{"compound": "monoclinic SnLi₂Se₃", "space_group": "Cc", "method": "r2SCANh, of the electrons alone, at long wavelengths", "birefringence Δn": 0.115, "refr. index": 2.213}
{"compound": "rhombohedral Zr₄NaSe₈", "space_group": "R-3m", "method": "a learned potential, at 300 K with vibrations, on a structure that the potential relaxed and DFT didn't", "volume at 300 K from a machine-learned potential including vibrational effects [Å³ per atom]": 26.29}
{"compound": "tetragonal Al₃Cr", "space_group": "I4/mmm", "method": "r2SCAN", "mean atomic volume [Å³ per atom]": 15}
{"compound": "rhombohedral Zr₂AsTe", "space_group": "R3m", "method": "r2SCAN", "modulus of rigidity [GPa]": 54, "elastic modulus [GPa]": 138}
{"compound": "monoclinic MoLuO₄", "space_group": "C2/c", "method": "r2SCAN", "mean atomic volume [Å³ per atom]": 12}
{"compound": "chalcopyrite CuInS2", "space_group": "I-42d", "observed": "band gap = 1.5 eV (chalcopyrite, 298 K)", "method": "r2SCAN+rVV10", "calculated minimum direct band gap [eV]": 0.36}
{"compound": "hexagonal Ga₂Yb", "space_group": "P6₃/mmc", "method": "r2SCAN", "magnetic moment per atom [μB/atom]": 0.0}
{"compound": "orthorhombic PbCa₂O₄", "space_group": "Pbam", "method": "r2SCAN", "remark": "without LO-TO splitting", "highest Γ-point phonon frequency [cm^-1]": 560}
{"compound": "Ca2AsCl", "space_group": "R-3m", "method": "r2SCAN+rVV10", "bulk modulus [GPa]": 38}
{"compound": "Ca3FeMoO7", "space_group": "Cm", "method": "r2SCAN+U", "mass density [g/cm3]": 4.22, "formation energy with respect to competing phases [meV atom⁻¹]": 78}
{"compound": "hexagonal SnGaEu", "space_group": "P6₃/mmc", "observed": "volume = 26.69 Å³/atom (292 K, diffraction)", "method": "r2SCAN, at 300 K with vibrations", "V(300 K) from r2SCAN with phonon contributions [Å³ per atom]": 27.13}
{"compound": "tetragonal CdAg₂SiS₄", "space_group": "I-4", "method": "r2SCAN", "bulk modulus [GPa]": 62}